We ran r²SCAN on LiTlPaS4 (P2_1/m, no. 11) and found that its volume is 22.9 Å³/atom.

When YWO4Br (C2/m, no. 12) is calculated with r²SCAN, the volume is 17.9 Å³/atom.

When HfNbAs (Pnma) is calculated with r²SCAN, the volume is 17.9 Å³/atom.

We ran r²SCAN on Sc3NiGa3Sn2 (P-62m) and found that its volume is 19.1 Å³/atom.

When CsInNpCl6 (P312, no. 149) is calculated with r²SCAN+U, the volume is 40.2 Å³/atom.

We ran r²SCAN on CuTaSe3 (Pnma, no. 62) and found that its volume is 22.5 Å³/atom.

When CaAg6F12 (P1) is calculated with r²SCAN, the volume is 15.1 Å³/atom.

We ran r²SCAN on InGa7Sn2 (Cmmm, no. 65) and found that its volume is 22.5 Å³/atom.

When CuZnGa6 (C2/m, no. 12) is calculated with r²SCAN, the volume is 16.9 Å³/atom.

We ran r²SCAN on Li2BaMg2Si2 (R-3m, no. 166) and found that its volume is 22.5 Å³/atom. Measurements on it find a volume of 22.52 Å³/atom (293 K, diffraction).

We ran r²SCAN on L12 ThRh3 and found that its volume is 17.3 Å³/atom. In experiments on it, the volume is 18.17 Å³/atom (diffraction).

We ran r²SCAN+rVV10 on K3IBr6 (P2_1/c, no. 14) and found that its volume is 36.2 Å³/atom.